Simulation summary

compound  symmetry  system  functional  volume [Å³ per atom]  observed
B19 TiAu  Pmma  +1.5% uniaxial strain along [010]  DFT-PBEsol  16  unstrained TiAu (Pm-3m): volume 17.23 Å³/atom (diffraction)
tin(II) sulfide  #186  pressure: 1.5 GPa  MS1  30  SnS (Pnma) at ambient pressure: volume 24.19 Å³/atom (diffraction)
CuAg3V4O12  Immm  +3% biaxial strain in the (001) plane  DFT-PBEsol  10  -
Pt2Ti3Si4  #156  -  r2SCAN+rVV10  16  -
Ta2W3C2N3  #38  -4.5% (010) biaxial strain  DFT-r2SCAN  10  -
Ac2Y4O8IBr  #139  -  DFT-PBEsol  19  -
Ba4Hf3TiO12  #38  -  SevenNet-l3i5 (machine-learned potential)  15  -
VTaMoIr  #216  -  MS-B86bl  15  -